Calculated properties

Q: What does DFT-PBEsol give for VTiSiN (R3m) (at 1.5 GPa)?
A: The electronic DOS in a window of about ±0.2 eV centered on the Fermi energy is 0.897 states/eV per atom and the average Fermi velocity is 3.192 10⁵ m/s.

When IrMnSb (F-43m) is measured, the saturation moment per atom is 1.27 μB (C1_b half-Heusler).
Q: What does PBEsol+SOC give for half-Heusler IrMnSb?
A: The magnetic moment is 1.02 μB/atom.

Task: estimate the DFT-PBE result for Zn3SO2 (#36) (+1.5% biaxial strain in the (001) plane).
Answer: maximum distance from Zn to its first-shell neighbors 2.041 angstrom and lattice strain perpendicular to the (001) planes -1.245 %

In experiments on MnBi (P63/mmc), the ordered moment is 3.9 μB (for Mn, at 5 K, by neutron diffraction, on a single crystal).
Task: estimate the DFT (LDA) result for manganese bismuthide (#194) (-2.25% biaxial strain in the (11-20) plane, other dimensions held).
Answer: electronic DOS in a window of about ±0.2 eV centered on the Fermi energy 1.020 states/eV per atom, average Fermi velocity 2.696 10⁵ m/s, spin polarisation near the Fermi level -41.72 %, largest on-site spin moment 2.717 μB, ΔE vs. the undeformed cell 9.946 meV atom⁻¹ and direction-averaged in-plane stress σ_ip (positive for tension) -3.193 GPa

Task: estimate the PW91 result for NbMo3Se8 (#25) (+3% uniaxial strain along [001], other dimensions held).
Answer: electronic DOS in a window of about ±0.4 eV centered on the Fermi energy 0.267 states/eV per atom

Task: estimate the LAK result for In2AlN3 (#44).
Answer: calculated band gap 1.29 eV

Task: estimate the DFT (r2SCAN) result for mercury gallium sulfide (#40) (+1.2% biaxial strain in the (001) plane).
Answer: ΔE vs. the undeformed cell 0.802 meV atom⁻¹ and direction-averaged in-plane stress σ_ip (positive for tension) 0.520 GPa

Task: estimate the DFT-PBEsol result for Y2Al3N5 (#71) (on the lattice of Y2Sc3N5).
Answer: average distance from each atom to its closest neighbor 2.205 angstrom and average distance from the Al site to its 6 nearest neighbors 2.283 angstrom

Task: estimate the MACE-MPA-0 (machine-learned potential) result for Cs2AuBiI6 (P4/mmm).
Answer: atomic volume 47.3 Å3/atom

Q: What does Stillinger-Weber (force field) give for Zn5SSe2Te2 (#160)?
A: The min. optical phonon freq. at Γ (imag. as negative) is 42.32 cm-1.

Experimentally, BaCd2P2 (P-3m1) has a band gap of 1.51 eV (extrapolated with Varshni's formula, for 0 K, by photoluminescence).
Task: estimate the PW91 result for BaCd2P2 (#164).
Answer: calculated minimum direct energy gap 0.682 eV

Task: estimate the MACE-MPA-0+D3(BJ) (machine-learned potential) result for BiSb3Se3Te3 (R3m).
Answer: incompressibility 34 GPa

Task: estimate the PET-OMAD-S (machine-learned potential) result for ordered Sn0.25Si0.75O2 (#143) (-3% biaxial strain in the (0001) plane).
Answer: atomic volume 16.7 Å3/atom

Q: What does DFT (r2SCAN) give for MoTi2Al6 (#21)?
A: The electronic DOS in a window of about ±0.2 eV centered on the Fermi energy is 0.848 states/eV per atom.

Q: What does PET-OMat-S (machine-learned potential) give for manganese monoselenide (#166) (+1.5% biaxial strain in the (0001) plane)?
A: The ΔE vs. the undeformed cell is 2.603 meV atom⁻¹ and the direction-averaged in-plane stress σ_ip (positive for tension) is 1.413 GPa.

Task: estimate the DFT-PBE result for IrPdGe2 (#26).
Answer: formation enthalpy -0.41 eV atom⁻¹

Q: What does DFT (r2SCAN) give for a free-standing 2D crystal of ordered MoSe0.5Te1.5 (+1% uniaxial strain along a shortest lattice vector) (remark: doubtful)?
A: The ionization energy is 5.29 eV.

Experimentally, InAs (F-43m) has a bulk modulus of 60 GPa (zincblende).
Task: estimate the PET-OMat-S (machine-learned potential) result for zinc-blende InAs (F-43m).
Answer: incompressibility 49 GPa

Q: What does DFT (LDA) give for ordered Zr0.125Ti0.875Si (#47)?
A: The calculated band gap is 0.00 eV.

Task: estimate the DFT-PBEsol result for a free-standing 2D crystal of CuSnO2 (+2% uniaxial strain along a shortest lattice vector).
Answer: average distance from each atom to its closest neighbor 1.997 angstrom, height difference Δz between the highest and lowest atoms 1.504 angstrom, min. O–1NN distance 1.905 angstrom and maximum distance from O to its first-shell neighbors 1.951 angstrom

Task: estimate the DFT-PBEsol result for Sr2ZrRuO6 (C2/m).
Answer: a 9.769 angstrom, b-axis lattice constant 5.643 angstrom, c-axis lattice parameter 5.693 angstrom, density 6.016 g/cm3, average distance from each atom to its closest neighbor 2.096 angstrom and ∠(a, c) of the conventional cell 125.4 deg

Q: What does DFT-PBEsol give for a free-standing 2D crystal of Hf2ZrTaSe8 (+1% uniaxial strain in its plane, at right angles to a shortest lattice vector, other dimensions held)?
A: The electronic DOS in a window of about ±0.2 eV centered on the Fermi energy is 0.314 states/eV per atom, the ΔE vs. the undeformed cell is 0.873 meV atom⁻¹ and the uniaxial stress as force per unit width (positive for tension) is 0.720 N/m.

Task: estimate the DFT (r2SCAN) result for Pb2TiRuO6 (#87) (+1.6% uniaxial strain along [001]).
Answer: a 5.533 angstrom, c-axis lattice parameter 8.040 angstrom, density 8.895 g/cm3, average distance from each atom to its closest neighbor 2.110 angstrom, min. O–1NN distance 1.957 angstrom and maximum distance from O to its first-shell neighbors 2.012 angstrom

Task: estimate the PBE+U result for SrNi2Cr2O8 (#1).
Answer: largest on-site spin moment 1.780 μB

Q: What does DFT-PBEsol give for Sc5B2N7 (#160)?
A: The calculated minimum direct energy gap is 1.985 eV.

Q: What does PET-OMat-S (machine-learned potential) give for In2CoNiBi2 (R3m) (remark: without LO-TO splitting)?
A: The highest Γ-point phonon frequency is 158 cm-1.

Q: What does HSEsol give for MgAuN (#216)?
A: The calculated band gap is 0.00 eV.

Q: What does SevenNet-0 (machine-learned potential) give for Pb3HfSn2O9 (P4/mmm) (at 5 GPa)?
A: The atomic volume is 13.7 Å3/atom.

Q: What does DFT-PBE give for HfSi2O6 (#21)?
A: The CBM effective mass is 0.57 mₑ.

As measured, unstrained SiO2 (P42/mnm) has an optical gap of 8.75 eV (single crystal, 290 K, optical absorption threshold).
Task: estimate the hybrid DFT (HSE06) result for silicon(IV) oxide (#179) (-0.75% uniaxial strain along [0001]).
Answer: calculated minimum direct energy gap 7.497 eV

Q: What does DFT-PBE give for ordered Sn0.25Ge0.75 (#115) (-1% biaxial strain in the (100) plane)?
A: The electronic DOS in a window of about ±0.2 eV centered on the Fermi energy is 0.064 states/eV per atom, the ΔE vs. the undeformed cell is 1.944 meV atom⁻¹ and the direction-averaged in-plane stress σ_ip (positive for tension) is -1.171 GPa.

Task: estimate the DFT-PBE result for Co2Si-type dinickel germanide.
Answer: a 5.153 angstrom, b-axis lattice constant 3.833 angstrom, c-axis lattice parameter 7.278 angstrom, density 8.780 g/cm3, average distance from each atom to its closest neighbor 2.391 angstrom and min. Ge–1NN distance 2.374 angstrom